First-principles data

When MoCu in Pmma, No. 51 is calculated with r²SCAN, the density of states within about 0.2 eV of the Fermi level is 0.672 states/eV per atom, the mean Fermi velocity is 4.098 10⁵ m/s, the Drude plasma energy (mean over directions) is 5.633 eV and the resistivity times mean free path, ρλ (mean over directions) is 8.447 10⁻¹⁶ Ω m².
We ran HSE06 on BaSrPd2P2 in P-3m1, No. 164 and found that its bulk modulus is 75 GPa.
When Ru5RhAl6 in P4/mmm is calculated with PBEsol, the density of states within about 0.4 eV of the Fermi level is 0.661 states/eV per atom, the shear modulus (Hill average) is 115.5 GPa, the Young's modulus (Hill average) is 294.6 GPa, the elastic constant C11 is 344.1 GPa, the elastic constant C12 is 155.7 GPa and the elastic constant C13 is 154.9 GPa.
When GeO2 in Ima2, No. 46 (under uniaxial strain of +1% in the [100] direction) is calculated with r²SCAN+SOC, the volume is 19.1 Å³ per atom. Measurements on unstrained GeO2 (P42/mnm) find a volume of 9.22 Å³/atom (diffraction).
We ran HSE06 on RuCuBi2O6 in R3 (at 2 GPa) (remark: not the ground state; doubtful) and found that its computed band gap is 1.00 eV.
When BeO2 in Pa-3, No. 205 ((001)-plane biaxial strain: -1%) is calculated with PBEsol, the static permittivity is 13.5.
When MgZn3S2Te2 in C2, No. 5 is calculated with HISS, the computed band gap is 3.10 eV.
When Nb3Ag2 in I4/mmm, No. 139 is calculated with PBEsol, the resistivity times mean free path, ρλ (in the basal plane) is 9.762 10⁻¹⁶ Ω m², the resistivity times mean free path, ρλ (along c) is 13.48 10⁻¹⁶ Ω m², the Poisson's ratio (Hill average) is 0.329, the longitudinal speed of sound in a polycrystal is 5.099 km/s, the transverse speed of sound in a polycrystal is 2.575 km/s and the elastic Debye temperature is 333.0 K.
We ran SOGGA11 on Fe6InSi in P4/mmm, No. 123 and found that its net moment is 1.53 μB per atom.
When ZrTiPdIn in P4mm, No. 99 is calculated with HSEsol, the density of states within about 0.2 eV of the Fermi level is 0.729 states/eV per atom.
When HgZn2CdTe4 in Pm, No. 6 is calculated with PBEsol, the volume is 30.9 Å³ per atom.
When Cd3BeSeTe3 in Pmm2 is calculated with PBEsol (remark: doubtful), the static permittivity is 11.2.
We ran r²SCAN+SOC on LuCu4Ga in Cmmm and found that its density of states within about 0.2 eV of the Fermi level is 0.428 states/eV per atom.
We ran MACE-MPA-0 (machine-learned potential) on Cd2ScBiO6 in R3, No. 146 and found that its energy of formation is -1.76 eV per atom.
When AlNbO4 in F-43m is calculated with HSE06, the density is 2.174 g/cm³, the mean distance to the nearest neighbour is 1.760 Å, the lattice constant a is 8.251 Å and the mean distance from the Nb site to its 4 nearest neighbours is 1.826 Å.
When Hf4Nb4ZnIn in Cmmm, No. 65 is calculated with PBEsol, the lowest optical phonon at the zone centre (negative if imaginary) is 70.25 cm⁻¹.
When K2MgSnS4 in I-42m, No. 121 is calculated with HSE06, the computed smallest direct gap is 3.622 eV and the hole mass (harmonic mean over directions) is 1.004 m_e.
When TiW2Ru in Immm, No. 71 is calculated with AM05, the energy of formation is -0.17 eV per atom.
When HfZrV10 in C2/m (+1.6% biaxial strain in the (001) plane, other dimensions held) is calculated with PBEsol, the density of states within about 0.4 eV of the Fermi level is 1.654 states/eV per atom, the energy relative to the unstrained cell is 7.395 meV/atom and the mean in-plane stress, positive in tension is 5.048 GPa.
When Cd2Hg5Te7 in R3m, No. 160 is calculated with r²SCAN, the density is 7.097 g/cm³, the mean distance to the nearest neighbour is 2.843 Å, the lattice constant a is 4.649 Å, the lattice constant c is 79.53 Å and the mean distance from the Hg site to its 4 nearest neighbours is 2.846 Å.
We ran MACE-MPA-0 (machine-learned potential) on YZrIr2Al in I-4m2, No. 119 and found that its volume is 19.9 Å³ per atom.
When tetradymite (Bi2Te2S) in R-3m, No. 166 (applied [1-100]–[0001] shear of +3.38%) is calculated with LDA (remark: without LO-TO splitting), the top optical phonon is 196 cm⁻¹.
When VHfTaC3 in Imm2, No. 44 is calculated with PET-OMAD-S (machine-learned potential) (remark: without LO-TO splitting), the top optical phonon is 711 cm⁻¹.
We ran PBEsol on C15 TiCr2 (under uniaxial strain of -0.5% in the [111] direction) and found that its lowest optical phonon at the zone centre (negative if imaginary) is 235.5 cm⁻¹.
When AgSbF6 in R-3, No. 148 (at 6 GPa) is calculated with HISS, the computed band gap is 4.97 eV.
We ran r²SCAN0 on SrCa3Ge2O8 in Pm, No. 6 and found that its computed smallest direct gap is 5.799 eV.
When K2LiSb in F-43m, No. 216 is calculated with MACE-MPA-0 (machine-learned potential), the bulk modulus is 21 GPa.
When Ga3Al2N4P in Cm, No. 8 ((010)-plane biaxial strain: -1%) is calculated with PET-OMat-S (machine-learned potential), the lowest optical phonon at the zone centre (negative if imaginary) is 101.0 cm⁻¹.
We ran r²SCAN on α-TiPt (applied [100]–[010] shear of +2.25%) and found that its density of states within about 0.2 eV of the Fermi level is 0.867 states/eV per atom, its mean Fermi velocity is 3.670 10⁵ m/s, its energy relative to the unstrained cell is 1.774 meV/atom and its shear stress is 1.612 GPa.
We ran PET-MAD-S 1.6 (machine-learned potential) on Ba3Sr3As2PBr3 in Cm and found that its transverse speed of sound in a polycrystal is 2.002 km/s and its elastic Debye temperature is 201.3 K.
When LiIn2SbTe2 in I-4m2, No. 119 ((110)-plane biaxial strain: +1.5%) is calculated with HSE06, the lattice constant a is 4.560 Å, the lattice constant c is 19.77 Å, the density is 4.960 g/cm³, the mean distance to the nearest neighbour is 2.802 Å, the shortest distance from Li to its first shell of neighbours is 2.783 Å and the longest distance from Li to its first shell of neighbours is 2.783 Å.
We ran DD-r²SCANH on Cu2GaAlSe4 in I-4 (+3.6% shear strain between [110] and [001]) and found that its computed smallest direct gap is 1.779 eV.